Simulation summary

MoScGe(101) surface in Pnma, no. 62 by DFT (r2SCAN) → r²SCAN adsorption energy E_ads of molecularly adsorbed H2 -0.21 eV
SrCu2Al3 in Cmcm by DFT (r2SCAN) → average vacancy-set energy 1.47 eV
Ni4ZrMg in F-43m, no. 216 by DFT (r2SCAN) → magnetic moment 0.00 μB per atom
NaCaRhH6 in F-43m by DFT (r2SCAN) → magnetic moment 0.00 μB per atom
NpNa4Se5 in I4/m, no. 87 by DFT (r2SCAN) → formation energy per atom -1.26 eV/atom
Dy2SbSe in Pmmn, no. 59 by r²SCAN+rVV10 → cell volume per atom 26.2 Å³/atom
Ir2SnO6 in P-31m, no. 162 by r²SCAN+rVV10 → cell volume per atom 11.1 Å³/atom
Ga4Pd6Sr in P-6m2, no. 187, Vac_Ga× defect by DFT (r2SCAN) → net magnetic moment of the vacancy supercell relative to the pristine supercell 0.00 μB
InKSe2(110) surface in I-42d, no. 122 by DFT (r2SCAN) → valence band maximum below the vacuum level 5.37 eV
InNb48Si15 in P1, no. 1 by DFT (r2SCAN) → formation energy per atom -0.44 eV/atom
wurtzite cadmium telluride in P63mc, no. 186 by HSE06+D3 → magnetic moment 0.00 μB per atom
Sn8Cd7MoSb8As8 in P1, no. 1 by r²SCANh → calculated VBM–CBM gap 0.29 eV
BiSc3Te2 in C2/m by r²SCAN+rVV10 → formation energy per atom -1.16 eV/atom
Pd2Ca2Ge in Fdd2, no. 43 by DFT (r2SCAN) → formation energy per atom -0.82 eV/atom
Bi2SeS2 in Pnma, no. 62 by hybrid DFT (HSE06) → calculated minimum direct energy gap 1.91 eV
Sr16Ni15IrO48 in P-1, (011) surface by r²SCAN+U → surface formation energy 1.07 J/m²
RuGe53 in F-43m, no. 216 by r²SCANh → calculated VBM–CBM gap 0.49 eV
NdH2Br in R-3m, no. 166 by the study of doping limits (r²SCAN+rVV10, against HSE06's band edges) → n-type doping limit below the conduction band minimum -0.07 eV
InK3P2 in Ibam, no. 72 by hybrid DFT (HSE06) → calculated minimum direct energy gap 1.56 eV, calculated E_g^SOC 1.54 eV
β-GaS in P63/mmc by DFT (r2SCAN) → magnetic moment 0.00 μB per atom
SnAlCuS4(011) surface in Imma, no. 74 by r²SCAN+rVV10 → surface formation energy 0.70 J/m²
Nb3LaO9 in C2/m, no. 12 by DD-r²SCANH with spin-orbit coupling → calculated VBM–CBM gap 3.88 eV; vs measured: Nb3LaO9 (perovskite): band gap 3.22 eV
Y16Rh15Cd in Fm-3m by DFT (r2SCAN) → magnetic moment 0.00 μB per atom
Zr6N in P-31m, no. 162 by DFT (r2SCAN) (remark: −3.27 eV and −3.11 eV on other faces) → meta-GGA (r2SCAN) adsorption energy for *F -2.552 eV
Mg2Na3SbS6 in C2/m, no. 12 by r²SCAN+rVV10 → modulus of elasticity in shear 36 GPa, modulus of elasticity 87 GPa
beta-lutetium pyrosilicate by hybrid DFT (HSE06) → calculated VBM–CBM gap 6.49 eV; vs measured: optical gap 7.15 eV (10 K, exciton peak in synchrotron VUV luminescence excitation)
Ag2GeTeS2 in Cc, no. 9 by DFT (r2SCAN) → formation energy per atom -0.20 eV/atom
MgLa3O(100) surface in Pm-3m, no. 221 by DFT (r2SCAN) (remark: on the La2O side of (100), next to La and Mg) → DFT-r2SCAN reaction barrier for N2 dissociation from the adsorbed molecular precursor 0.94 eV, DFT-r2SCAN energy of side-by-side N2 dissociation products -5.01 eV, E_TS(N2 dissociation, r²SCAN) -2.346 eV
Zr4CoPd in I422, (332) surface by DFT (r2SCAN) → surface formation energy 1.75 J/m²
MgBa3O in Pm-3m, no. 221 by r²SCAN+rVV10 → magnetic moment 0.00 μB per atom
CuV2O6 in P-1 by r²SCAN+U (remark: the magnetic order is undecided) → max. atomic moment 0.71 μB, saturation magnetization 0.11 T, lowest energy among non-FM spin configurations, referenced to FM 0.0 meV per magnetic atom; vs measured: ordered moment 0.7 μB (triclinic, for Cu, 0 K, powder neutron diffraction with NMR extrapolation)
Cu3Se2S in Cmcm, no. 63 by DFT (r2SCAN) → density 5.69 g/cm3, E_hull (compound itself excluded from the hull) -6 meV/atom, cohesive energy 3.52 eV/atom, DOS at the Fermi level 0.32 per eV per atom